DFT-PBEsol predicts that CdTiO3 in R-3c has a computed lowest direct bandgap of 2.110 eV. When CdTiO3 (Pnma) is measured, the band gap is 2.8 eV (powder, diffuse reflectance).
PBE+U gives monoclinic Eu2BN2I in P2_1/m, No. 11 a volume per atom of 24.1 Å³ per atom.